Compound  Space group  System  Theory  Remark  Result  lab value
MgZnSe₂  P6₃mc, hexagonal  +3.6% biaxial strain parallel to (0001)  DFT (r2SCAN)  -  energy difference ΔE with respect to the unstrained lattice 18.73 meV atom⁻¹; average in-plane stress (tensile positive) 3.364 GPa  -
VSe2  P-3m1  -  LDA (VWN)  not the ground state  N(E) within ~0.2 eV of E_F 0.788 states/eV per atom; average v_F 3.118 10⁵ m/s; largest local spin magnetic moment μ_spin 0.000 Bohr magnetons  -
L12 TiRh₃  -  -  WC  -  N(E) within ~0.2 eV of E_F 0.868 states/eV per atom; average v_F 4.213 10⁵ m/s  -
Ge₂SSe  R3̄m, rhombohedral  -  rev-vdW-DF2  -  bulk modulus 60 GPa  -
wolframite-type MgWO4  P2/c  +0.8% biaxial strain in the (100) plane  AM05  -  mean atomic volume 11 A^3/atom  unstrained MgWO4 (P2/c): volume 11.00 Å³/atom (diffraction)
Li3Ge  Fm-3m  -  r2SCAN+D3(BJ)  -  mean atomic volume 14 A^3/atom  -
B3 zinc oxide  -  (111) plane strained biaxially by +3%, remaining dimensions unchanged  DFT (LDA)  -  conduction-band effective mass 0.10 m0  unstrained ZnO (P63mc): electron mass 0.3 m_e
AgNiAl₃  P3m1, trigonal  -  DFT (PBE)  -  N(E) within ~0.2 eV of E_F 0.201 states/eV per atom; direction-averaged ω_p 5.429 eV; basal-plane Drude plasma energy ħω_p 5.734 eV; intraband plasma energy for polarisation parallel to the c axis 4.760 eV; product of resistivity and electron mean free path, averaged over directions 15.75 10⁻¹⁶ Ω m²; in-plane ρλ product 14.27 10⁻¹⁶ Ω m²  -
CdCl2  -  sheet  DFT (PBEsol)  -  valence band maximum below the vacuum level 7.9 eV  -
W₃Mo₂Si₁₀  C2/m, monoclinic  [001] axis strained uniaxially by -0.5%  vdW-DF-C09  -  theoretical energy gap 0.0 eV  -
VTa2NbC4  Pmm2  -  DFT (PBEsol)  doubtful: the average over energy may be far from the value at the Fermi level itself, and can even change the other way  N(E) within ~0.2 eV of E_F 0.408 states/eV per atom  -
ZrNF  F-43m  -  PET-MAD-S 1.6+D3(BJ) (machine-learned potential)  -  formation energy per atom -2.7 eV/atom  -